DFT results

At the r2SCAN level, C5GeTi4 in P3m1 shows a cell volume per atom of 11 Å^3/atom. At the r2SCAN level, Al13O21Ti3 in P-3 shows a cell volume per atom of 9 Å^3/atom. At the r2SCAN level, Al2BCuS7Si in P3_1 shows a cell volume per atom of 21 Å^3/atom. At the HSE06+D3 level, BN in F-43m shows a cell volume per atom of 6 Å^3/atom. Experimentally, it has a volume of 5.91 Å³/atom (diffraction). At the r2SCAN level, CaCdHf2O6 in R-3 shows a cell volume per atom of 13 Å^3/atom. At the r2SCAN level, Pa2HfSiN2 in Pmmn shows a cell volume per atom of 16 Å^3/atom. According to r2SCAN, C3NaY in Pmmn has a cell volume per atom of 16 Å^3/atom. At the PBEsol level, Th3SnO4 in P4/mmm shows a cell volume per atom of 18 Å^3/atom.